First-principles data

formula	symmetry	case	method	remark	result	experimental value
KIrF6	R-3m	-	LMBJ	-	magnetic moment 0.25 μB/atom	-
In3AlNAs3	P3m1	+2.4% biaxial strain in the (0001) plane	r2SCAN	-	lattice constant a 4.139 Å; lattice constant c 13.15 Å; density 5.195 g/cm³; mean distance to the nearest neighbour 2.422 Å; longest distance from In to its first shell of neighbours 2.658 Å; strain normal to the (0001) plane -1.388 %	-
WNi8	I4/mmm	-	HSE06	-	formation energy 0.14 eV/atom	-
SiTe	Imma	on the lattice of SiSe	r²SCAN+D3(BJ)	-	calculated band gap 0.00 eV	unstrained SiTe (amorphous): optical gap 1.24 eV (mobility edge to mobility edge transition, pump-probe reflectivity)
TaTiCo3Cu	R3m	+2.4% uniaxial strain along [0001]	EAM (force field)	-	energy relative to the unstrained cell 4.499 meV/atom; uniaxial stress, positive in tension 4.531 GPa	-
GdWO4	Cmmm	-	HSE06	doubtful: it includes the strain energy of another functional's geometry	formation energy -2.65 eV/atom	-
CaBePH	P3m1	-	WC	-	electron effective mass 0.59 m_e	-
Ta6VCrMn8	I4/mmm	-	PET-OMat-S (machine-learned potential)	-	lowest optical phonon at the zone centre (negative if imaginary) 63.30 cm⁻¹	-
wurtzite AlP	P63mc	-	GLLB-SC	-	calculated band gap 3.29 eV	AlP (zincblende, F-43m): band gap 2.45 eV (298 K, indirect)
Pb2NbIrO6	Fm-3m	-	PBEsol	without LO-TO splitting	highest zone-center phonon 805 cm-1	-
CuFe2CoNi	P4mm	-	HISS	-	magnetic moment 1.71 μB/atom	-
Mo5V3	Cmmm	-	r2SCAN	-	lattice constant a 6.169 Å; lattice constant b 8.718 Å; lattice constant c 4.371 Å; density 8.936 g/cm³; mean distance to the nearest neighbour 2.656 Å	-
La2Rh4FeP3	P-4m2	-	PBEsol	-	bulk modulus 170 GPa	-
InGaSb2	P4/mmm	-	LDA	-	density of states within about 0.2 eV of the Fermi level 0.583 states/eV per atom; mean Fermi velocity 8.746 10⁵ m/s; shear modulus (Hill average) 17.84 GPa; Young's modulus (Hill average) 48.95 GPa; elastic constant C11 89.54 GPa; elastic constant C12 77.18 GPa	-
Cu2CdGeS3Se	Cm	-	SCAN	-	hole mass (harmonic mean over directions) 0.324 m_e	-
Ru3Si2B2	Cmmm	-	PBEsol	-	formation energy -0.30 eV/atom	-
Sc4SnSiS2	I-4m2	-	SevenNet-0 (machine-learned potential)	-	elastic constant C11 184.3 GPa; elastic constant C12 21.28 GPa; elastic constant C13 37.44 GPa; elastic constant C33 169.3 GPa; elastic constant C44 -23.12 GPa	-
Pb4Ge7C5	Pm	-	r2SCAN	-	density of states within about 0.4 eV of the Fermi level 0.262 states/eV per atom	-
AgAlZrTe4	I-4	-	HSE06	-	calculated band gap 1.60 eV	-
ZrNi2Sb2	I4/mmm	-	PET-OMat-S (machine-learned potential)	-	elastic constant C44 17.55 GPa; Poisson's ratio (Hill average) 0.400; longitudinal speed of sound in a polycrystal 4.271 km/s; transverse speed of sound in a polycrystal 1.744 km/s; elastic Debye temperature 223.2 K	-
CoCuBi3	P63mc	-	PBEsol	-	formation energy 0.18 eV/atom	-
CoNiAg14	Cmmm	-	PBEsol	-	magnetic moment 0.09 μB/atom	-
CaIn2O4	Fd-3m	-	BEEF-vdW	-	shear modulus (Hill average) 38.22 GPa; Young's modulus (Hill average) 103.3 GPa; elastic constant C11 144.2 GPa; elastic constant C12 101.3 GPa; elastic constant C44 56.28 GPa	-
ilmenite ZnSnO3	-	-	PET-MAD-S 1.6 (machine-learned potential)	-	elastic constant C44 35.77 GPa; Poisson's ratio (Hill average) 0.358; longitudinal speed of sound in a polycrystal 5.972 km/s; transverse speed of sound in a polycrystal 2.810 km/s; elastic Debye temperature 418.4 K	-
tetradymite-type Sb2SeTe2	-	-3% biaxial strain in the (11-20) plane	r²SCAN+D3(BJ)	-	calculated band gap 0.00 eV	unstrained Sb2SeTe2 (R-3m): band gap 0.34 eV (296 K, optical transmission)
Ga2In4P5As	P3m1	-	MGGAC	-	calculated smallest direct gap 1.217 eV	-
YbPt5	Cm	-2% biaxial strain in the (001) plane	HSE06	-	density of states within about 0.2 eV of the Fermi level 0.799 states/eV per atom	-
C4Br2F6Te	C2/c	on the lattice of C4Cl2F6Te	SG4	-	hole mass (harmonic mean over directions) 2.001 m_e	-
RbYO2	R-3m	-	PBEsol	-	lowest optical phonon at the zone centre (negative if imaginary) 75.72 cm⁻¹; mean electronic relative permittivity 3.764; long-wavelength refractive index (mean over directions) 1.940; birefringence (extraordinary less ordinary index) -0.104	-
ZrTeHI	R3m	-	HISS	-	calculated smallest direct gap 2.627 eV; hole mass (harmonic mean over directions) 0.562 m_e	-
BaInVF6	P3m1	spins parallel	HSE06	-	calculated band gap 3.16 eV	-
Mn2Fe5Ni	Imm2	-	MACE-MPA-0 (machine-learned potential)	-	formation energy 0.05 eV/atom	-